[SG4] chalcopyrite zinc silicon phosphide (I-42d), Br_P, site fraction 1/16: calculated widest gap in the density of states around E_F = 0.510 eV, calculated occupied-unoccupied gap = 0.110 eV; vs expt.: ZnSiP2 (chalcopyrite, I-42d): band gap 2.1 eV (earlier experiments on single crystals)
[DFT (LDA)] MgCdZn2O4 (I-4m2), Ga substituting for Cd, 1 in 5: calculated widest gap in the density of states around E_F = 0.487 eV, calculated occupied-unoccupied gap = 0.000 eV
[r²SCAN+D4] AgNO3 (silver(I) nitrate) (R-3c): calculated widest gap in the density of states around E_F = 2.065 eV, calculated occupied-unoccupied gap = 2.065 eV
[hybrid DFT (HSE06)] La3CuGeS7 (P63): calculated widest gap in the density of states around E_F = 2.714 eV, calculated occupied-unoccupied gap = 2.714 eV; vs expt.: band gap 2.57 eV (hexagonal, approximate value)
[GW (G0W0@r²SCAN)] InAl2As3 (P1): calculated widest gap in the density of states around E_F = 1.795 eV, calculated occupied-unoccupied gap = 1.795 eV
[hybrid DFT (HSE06)] PbSiO3 (P2/c), neutral Pb vacancy (site 3 of 3), 60-atom cell: calculated widest gap in the density of states around E_F = 3.804 eV, calculated occupied-unoccupied gap = 0.049 eV
[DFT-PBEsol] SiO2 (C2): calculated widest gap in the density of states around E_F = 5.757 eV, calculated occupied-unoccupied gap = 5.757 eV; vs expt.: SiO2 (hexagonal, P3121): band gap 8.9 eV (direct)
[DD-r²SCANH] yttrium scandium indium nitride YScIn2N4 (C2/m): calculated widest gap in the density of states around E_F = 2.279 eV, calculated occupied-unoccupied gap = 2.279 eV
[hybrid DFT (HSE06)] triclinic bismuth tantalate, Gd_Ta (site 1 of 2), site fraction 1/4: calculated widest gap in the density of states around E_F = 2.125 eV, calculated occupied-unoccupied gap = 1.984 eV, total spin magnetic moment of the cell = 7 μB, maximum site-projected spin moment = 6.904 μB; vs expt.: undoped BiTaO4 (P-1): band gap 3.06 eV (powder, UV-vis diffuse reflectance)
[hybrid DFT (HSE06)] cristobalite-like germanium diselenide (I-42d), Rh_Ge, site fraction 1/10 (remark: doubtful: the run may have ended in a false, metastable or unconverged electronic or spin state): calculated widest gap in the density of states around E_F = 0.343 eV, calculated occupied-unoccupied gap = 0.343 eV; vs expt.: undoped GeSe2 (amorphous): optical gap 2.2 eV (optical absorption)
[DD-RSH-CAM] AgNCO (Cmcm): calculated widest gap in the density of states around E_F = 4.751 eV, calculated occupied-unoccupied gap = 4.751 eV; vs expt.: optical gap 4.0 eV (optical)
[DD-RSH-CAM] indium gallium arsenide InGa6As7 (I-4m2): calculated widest gap in the density of states around E_F = 1.181 eV, calculated occupied-unoccupied gap = 1.181 eV
[DFT (r2SCAN)] RaB2SnO6 (R-3), v_Sn⁰, 40 atoms/cell: calculated widest gap in the density of states around E_F = 3.715 eV
[hybrid DFT (HSE06)] RbMgBO3 (P2_13), Li_i⁰, 24 atoms/cell: calculated widest gap in the density of states around E_F = 4.407 eV, calculated occupied-unoccupied gap = 0.994 eV, total spin magnetic moment of the cell = 1 μB, maximum site-projected spin moment = 0.092 μB
[HISS] magnesium mercury zinc sulfide MgHgZnS3 (P3m1), v_Zn⁰ (site 2 of 2), 48 atoms/cell: calculated widest gap in the density of states around E_F = 2.047 eV, calculated occupied-unoccupied gap = 0.000 eV, total spin magnetic moment of the cell = 2 μB, maximum site-projected spin moment = 0.374 μB
[RS-DDH] BaB2GeO6 (R-3), N_O, site fraction 1/24: calculated widest gap in the density of states around E_F = 4.891 eV, calculated occupied-unoccupied gap = 4.891 eV, total spin magnetic moment of the cell = 1 μB, maximum site-projected spin moment = 0.513 μB